With PET-MAD-S 1.6 (machine-learned potential), we obtain for PdAgCuS4 (Imma) (at 6 GPa) (remark: doubtful: it relaxed to a cell whose proportions differ from the given one's by over 8%) a volume of 17.6 Å³ per atom. With DFT-HSE06, we obtain for triclinic Co₂FePtNi₄Pd₄ (P1) a volume of 13.6 Å³ per atom. With MACE-MPA-0 (machine-learned potential), we obtain for monoclinic InAl₃BAs₅ (Cm) a volume of 22.5 Å³ per atom. In experiments on Al (Fm-3m), the volume is 16.41 Å³/atom (diffraction). With DFT-r2SCAN, we obtain for cubic Al (aluminum) (Fm3̄m) a volume of 15.9 Å³ per atom. Calculations on SiGe2 (Fddd) with PET-OMat-S (machine-learned potential) (remark: doubtful: it relaxed to a cell whose proportions differ from the given one's by over 8%) yield a volume of 18.1 Å³ per atom. With BEEF-vdW, we obtain for monoclinic Ba₃Zn₂Sn₂Pb₂ (Cm) a volume of 35.4 Å³ per atom. Calculations on cubic AsTe (Fm3̄m) with DFT-r2SCAN yield a volume of 25.7 Å³ per atom. Calculations on orthorhombic BeSe₂ (Pnnm) with SCAN yield a volume of 17.7 Å³ per atom.